DFT results

crystal, symmetry, system, theory, mean atomic volume [Å3/atom], lab value
WC-type MoN, P-6m2, +3% biaxial strain in the (0001) plane, PBEsol, 10.3, unstrained MoN (P63mc): volume = 10.01 Å³/atom (diffraction)
In4Ga2As3Sb3, Amm2, -, PET-MAD-S 1.6 (machine-learned potential), 24.8, -
Cd4SSe2Te, Cm, -, Stillinger-Weber (force field), 28.4, -
trigonal BaSnCO, P3m1, -, PBEsol, 20.3, -
monoclinic CuAl3, C2/m, -, PBEsol, 14.7, -
SrCu2As2, P-3m1, -1.2% biaxial strain in the (0001) plane, r²SCAN, 20.4, -
orthorhombic ordered CsSnBr1.5I1.5, Cmmm, -0.5% [100] uniaxial strain, PBEsol, 42.2, -
tetragonal EuPd2Sn2, P4/nmm, -, PBEsol, 22.0, -
monoclinic Ge6SSe2Te3, C2, -, PBE, 25.4, -
α-Sn2P2O7, P21/c, (001) in-plane biaxial strain of -1%, LDA, 14.1, "unstrained Sn2P2O7 (P-1): volume = 15.19 Å³/atom (293 K, diffraction)"
γ-CuTi-type TiAg, -, (110) in-plane biaxial strain of +0.8%, PBEsol, 16.7, unstrained TiAg (P4/mmm): volume = 17.17 Å³/atom (diffraction)
LuMnHg2, P4/mmm, +2% biaxial strain in the (100) plane, PBEsol, 20.3, -
rhombohedral SnPbGe2, R3m, -, LAK, 32.6, -
CdAl2CSi, P3m1, at 3 GPa, r²SCAN, 16.8, -
trigonal ordered Mg0.5Zn0.5O, P3m1, "50% unlike-species pairs, P3m1 ordering", PBEsol, 11.9, -
cubic FePtNi6, Fm-3m, -, PBEsol, 11.2, -
rhombohedral Bi5Sb3, R3m, at p = 4.5 GPa, r²SCAN, 31.4, -
orthorhombic ordered SrTi0.5Hf0.5O3, Amm2, (001) in-plane biaxial strain of +1%, PET-OMAD-S+D3(BJ) (machine-learned potential), 12.8, -
trigonal ordered Hf0.5Zr0.5Si2N3, P3m1, -, PBE, 10.9, -
InN, P-6m2, -, LDA, 12.7, InN (P63mc): volume = 15.39 Å³/atom (diffraction)
rhombohedral B2NP, R3m, -, PET-OMAD-S (machine-learned potential), 8.7, -
orthorhombic FePt2Cu, Pmmm, -1% [010] uniaxial strain, CHGNet 0.3.0 (machine-learned potential), 14.0, -
LaIn3, Pm-3m, -, RPBE, 28.3, -
monoclinic ordered Sc0.25Al0.25In0.5N, P2/m, -, PBE, 11.5, -
rock-salt HgS, Fm-3m, -, PBE+D3(BJ), 20.6, HgS (F-43m): volume = 25.05 Å³/atom (diffraction)
orthorhombic ordered NiGe0.5Si0.5, Pmc21, -, MACE-MPA-0 (machine-learned potential), 12.9, -
orthorhombic Zr2WVO8, Cmmm, -, r²SCAN, 12.0, -
monoclinic In4N3F3, C2, -, PBEsol, 14.0, -
GaAl2As3, Cmcm, at 6 GPa, MACE-MPA-0 (machine-learned potential), 20.8, -
WSiC2, P63mc, -, PBE, 11.8, -
tetragonal MgPbS2, P4/mmm, -, PBEsol, 22.2, -
tetragonal ScNbO4, P-4m2, at p = 16 GPa, MACE-MPA-0 (machine-learned potential), 10.0, -